Computed values

DFT (r2SCAN) gives barium lanthanum cobalt selenide (BaLaCoSe4) (space group I4mm, #107) a wavenumber of the lowest-lying optical phonon at the Brillouin zone centre (negative if imaginary) of 49.09 cm-1.
vdW-DF3-opt2 predicts that magnesium tin selenide (MgSnSe2) (space group P-3m1, #164) has a formation energy of -0.83 eV/atom.
M06 gives Sr2ScO3Cl (space group P4/nmm, #129) a calculated band-gap energy of 6.17 eV.
BEEF-vdW predicts that Sr2AlFeO6 (space group Fm-3m) (remark: not the ground state) has a mean density of states in a window of roughly ±0.4 eV centred on E_F of 0.290 states/eV per atom, a spin polarization ratio near the Fermi energy of -54.72 %, a highest Gamma-point phonon wavenumber of the calculated cell of 707.9 cm-1 and a maximum local spin moment of 2.267 μB.
rev-vdW-DF2 predicts that cesium vanadium nitride (CsVN2) (space group Fd-3m, #227) has a formation energy of -0.92 eV/atom.
HSE12s predicts that alpha′-CoFe (remark: without LO-TO splitting) has a maximum zone-center phonon frequency (no LO-TO splitting) of 280 cm-1.
DFT (PBEsol) predicts that HfPb2GeO8 (space group Cmm2, #35) has a formation energy of -1.70 eV/atom.
MACE-MPA-0 (machine-learned potential) predicts that cesium rubidium iodide (Cs2RbI3) (space group P-3m1, #164) has an incompressibility of 11 GPa.
DFT (r2SCAN) gives MnTe (manganese monotelluride) (space group Cmc2_1, #36) (+2.4% biaxial (100) strain at constant perpendicular cell length) a highest Gamma-point phonon wavenumber of the calculated cell of 178.1 cm-1, a maximum local spin moment of 4.533 μB, an E(ε) − E(0) of 9.832 meV atom⁻¹ and an avg. in-plane stress (+ = tension) of 1.995 GPa. In experiments on unstrained MnTe (NiAs type, P63/mmc), the ordered moment is 5 μB (for Mn).
DFT (PBEsol) predicts that InGa3PSb3 (space group Amm2, #38) has a polycrystalline transverse sound velocity of 2.212 km s⁻¹ and a Debye temperature from elastic wave velocities of 242.3 K.
hybrid DFT (HSE06) gives Ca2CdO3 (space group Immm) a calculated band-gap energy of 3.33 eV.
DFT (PBEsol) gives Pd4Pt (space group Fmmm) a lattice parameter along the a axis of 3.890 Å, a lattice parameter b of 3.886 Å, a lattice parameter c of 19.35 Å, a volumetric mass density of 14.10 g/cm³, an avg. NN distance r_NN of 2.740 Å and an average distance from Pt to its 12 nearest neighbors of 2.747 Å.
MACE-MPA-0 (machine-learned potential) predicts that CuBC4N4 (copper(I) tetracyanoborate) (space group P-43m, #215) (under uniaxial strain of -4.5% in the [001] direction) has a wavenumber of the lowest-lying optical phonon at the Brillouin zone centre (negative if imaginary) of 98.44 cm-1.
DFT (r2SCAN) predicts that ScAlO3 (scandium orthoaluminate) (space group R-3, #148) has an electron effective mass m* of 2.66 m_0.
DFT (LDA) gives MnSn (space group P213) a calculated band-gap energy of 0.00 eV.
DFT (r2SCAN) gives the Hf-Pd-Cu compound HfPd2Cu (space group I4/mmm, #139) a V/N of 15.3 Å³ per atom.
MACE-MPA-0 (machine-learned potential) gives ordered Hf0.5Ti1.5Ga (space group P-3m1, #164) a formation energy of -0.40 eV/atom.
evGW0@r2SCAN predicts that CuSeO3 (cupric selenite) (space group P-1, #2) (remark: not the ground state) has a calculated band-gap energy of 3.80 eV. Measurements on CuSeO3 (phase not stated) find a band gap of 3.9 eV.
r2SCAN+SOC predicts that β-molybdenum monoboride (space group Cmcm, #63) has a V/N of 10.3 Å³ per atom. As measured, MoB (I41/amd) has a volume of 10.23 Å³/atom (diffraction).
hybrid DFT (HSE06) predicts that the V-Sn compound V2Sn (space group I4/mmm, #139) has a mean density of states in a window of roughly ±0.2 eV centred on E_F of 0.453 states/eV per atom and an avg. Fermi velocity v_F of 4.485 10⁵ m/s.
DFT (r2SCAN) gives tantalum titanium vanadium silicide (TaTiVSi6) (space group Fmm2, #42) a calculated band-gap energy of 0.00 eV.
N12 gives half-Heusler HfCoBi a V/N of 18.9 Å³ per atom.
DFT (r2SCAN) gives GeO2 (space group Pna21) (remark: doubtful: two programs disagree under PBEsol) a V/N of 15.4 Å³ per atom. Experiment gives GeO2 (P42/mnm) a volume of 9.26 Å³/atom (diffraction).
DFT (r2SCAN) gives the Au-Cu-Sn compound AuCu2Sn (space group P3m1, #156) a C44 of -26.23 GPa, a direction-averaged ω_p of 8.412 eV, an intraband plasma frequency ω_p (E ∥ ab) of 8.464 eV, a c-axis Drude plasma frequency of 8.308 eV, a (ρλ)_avg over directions of 8.458 10⁻¹⁶ Ω m² and an ab-plane ρ × λ of 8.319 10⁻¹⁶ Ω m².